First-principles data

With PET-OMat-S (machine-learned potential), we obtain for rock-salt HfC (Fm-3m) a volume of 12.5 Å³ per atom.

Calculations on Hf1 Mg1 O7 Si2 (C2) with HSE06@PBE yield a calculated band gap of 6.64 eV.

In experiments on unstrained CaMnBi2 (P4/nmm), the ordered moment is 3.68 μB (single crystal, for Mn, 50 K, single-crystal neutron diffraction). With PW91, we obtain for CaMnBi2 (P4/nmm) (+3% shear strain between [110] and [001]) (remark: not the ground state) a density of states within about 0.2 eV of the Fermi level of 0.694 states/eV per atom, a spin polarisation near the Fermi level of -25.23 %, a largest spin moment on one atom of 4.058 μB, an energy relative to the unstrained cell of 1.532 meV/atom and a shear stress of 0.576 GPa.

With PET-MAD-S 1.6+D3(BJ) (machine-learned potential), we obtain for B3 AlP (uniaxial strain ε = -0.75% along [001]) a volume of 20.2 Å³ per atom.

With revPBE, we obtain for K2WAgBr6 (Fm-3m) a calculated band gap of 0.00 eV.

With MACE-MPA-0 (machine-learned potential), we obtain for Ag1 Br1 Cl1 Na1 (R3m) an elastic constant C11 of 32.22 GPa, an elastic constant C12 of 24.76 GPa, an elastic constant C13 of 18.74 GPa, an elastic constant C33 of 35.89 GPa and an elastic constant C44 of -1.01 GPa.

Calculations on InY3Al2N6 (P3m1) with PBEsol yield a volume of 14.9 Å³ per atom.

With PBE+D3(BJ), we obtain for Ba2CuS3 (P-6) (on the lattice of Ba2CuSe3) a magnetic moment of 0.17 μB per atom.

Calculations on gamma-TiH (P42/mmc) (-1.2% biaxial strain in the (001) plane) with PBEsol yield a mean Fermi velocity of 2.497 10⁵ m/s, an energy relative to the unstrained cell of 1.863 meV/atom and a mean in-plane stress, positive in tension of -2.479 GPa.

With PBE, we obtain for rubidium potassium rhenium arsenide (RbKRe4As4) (C2/m) a density of states within about 0.2 eV of the Fermi level of 0.488 states/eV per atom.

With PBE, we obtain for C2 Cr1 Ni1 O6 (R-3) a density of states within about 0.2 eV of the Fermi level of 0.503 states/eV per atom, a spin polarisation near the Fermi level of 100 % and a largest spin moment on one atom of 3.279 μB.

With r2SCAN+rVV10, we obtain for Cl5 Re2 Se4 (P1) a density of 4.803 g/cm³, a mean distance to the nearest neighbour of 2.249 Å, a lattice constant a of 6.235 Å, a lattice constant b of 6.445 Å, a lattice constant c of 7.727 Å and a mean distance from the Se site to its first shell of neighbours of 2.222 Å.

In the lab, PbTe (rocksalt, Fm-3m) shows a smallest direct gap of 0.32 eV (300 K). Calculations on zinc-blende PbTe with mBJ yield a calculated smallest direct gap of 1.691 eV.

Calculations on tungsten molybdenum oxide (W3MoO12) (Pmm2) with PBEsol yield a lattice constant a of 5.302 Å, a lattice constant b of 10.61 Å, a lattice constant c of 3.954 Å, a density of 6.269 g/cm³ and a mean distance to the nearest neighbour of 1.818 Å.

In the lab, K2HgO2 (I4/mmm) shows a volume of 21.47 Å³/atom (diffraction). Calculations on potassium mercury oxide (K2HgO2) (I4/mmm) with PBE yield a volume of 22.6 Å³ per atom.

With MACE-MPA-0 (machine-learned potential), we obtain for BaCaZr2O6 (Pmm2) (remark: without LO-TO splitting) a highest zone-center phonon of 744 cm⁻¹.

Experimentally, WSi2 (I4/mmm) has a volume of 13.48 Å³/atom (diffraction). With PBE, we obtain for hexagonal WSi2 (P6422) a volume of 13.7 Å³ per atom.

Calculations on GeSi5C6 (P31m) with PBE0@PBE yield a calculated band gap of 3.86 eV.

Calculations on Ge3 Ni2 Pt2 Si1 (Pm) with LDA (remark: doubtful: it includes the strain energy of another functional's geometry) yield a formation energy of -0.48 eV per atom.

With PBE+D3(BJ), we obtain for Al1 As3 B2 (P-6m2) (at a pressure of 8 GPa) a change in volume of -11.38 %.

Calculations on a two-dimensional (2D) nanosheet of S2 Se2 Sn1 Zr1 (same cell size and shape as SnPtS2Se2) with HSE03 yield a calculated smallest direct gap of 0.784 eV.

Experiment gives unstrained AlAs (zinc blende, F-43m) a highest zone-centre phonon of 363 cm⁻¹ (Raman). Calculations on WZ AlAs (+3% (0001) biaxial strain) with GFN1-xTB (tight binding) (remark: without LO-TO splitting) yield a highest zone-center phonon of 333 cm⁻¹.

Calculations on sodium chromium niobium sulfide (NaCrNbS4) (P2/m) with PBE yield a density of 3.413 g/cm³, a mean distance to the nearest neighbour of 2.481 Å, a lattice constant a of 5.845 Å, a lattice constant b of 3.455 Å, a lattice constant c of 7.383 Å and a β of the conventional cell of 104.9 °.

As measured, ZrFe2 (Fd-3m) has an ordered moment of 2.11 μB (for Fe, leaving out a diffuse negative magnetisation, at 4.2 K, by polarised neutron diffraction, on a single crystal). Calculations on C15 ZrFe2 (uniaxial strain ε = -0.75% along [110]) with PBEsol yield a density of states within about 0.2 eV of the Fermi level of 0.864 states/eV per atom, a spin polarisation near the Fermi level of -14.39 %, a largest spin moment on one atom of 1.736 μB, an energy relative to the unstrained cell of 0.584 meV/atom and a uniaxial stress, positive in tension of -1.585 GPa.

With SCAN, we obtain for intermetallic FePtNi6 (Pmm2) a density of states within about 0.2 eV of the Fermi level of 0.961 states/eV per atom, a spin polarisation near the Fermi level of -68.76 % and a largest spin moment on one atom of 3.171 μB.

Calculations on InTe (C2/m) (-4.5% biaxial strain in the (001) plane, other dimensions held) with PBE+D3(BJ) yield an energy relative to the unstrained cell of 46.35 meV/atom and a mean in-plane stress, positive in tension of -6.029 GPa.

Calculations on CdCr2Se4 spinel with PBEsol yield a largest spin moment on one atom of 3.064 μB.

When V2O5 (Pmmn) is measured, the density is 3.36 g/cm³ (293 K). With PBEsol, we obtain for vanadium oxide (V2O5) (I4/mmm) a lattice constant a of 4.932 Å, a lattice constant c of 8.748 Å, a density of 2.839 g/cm³ and a mean distance to the nearest neighbour of 1.776 Å.

With r2SCAN, we obtain for yttrium scandium nitride (YSc2N3) (P-3m1) (uniaxial strain ε = -1% along [0001]) (remark: without LO-TO splitting) a highest zone-center phonon of 638 cm⁻¹.

Calculations on barium titanium telluride (BaTiTe3) (P63/mmc) with PBE yield a formation energy of -1.07 eV per atom.

With PBE, we obtain for TmNiSn (Pnma) a volume of 19.8 Å³ per atom.

Calculations on MnVC2 (P-6m2) (-3% uniaxial strain along [0001]) with PBEsol yield a volume of 8.1 Å³ per atom.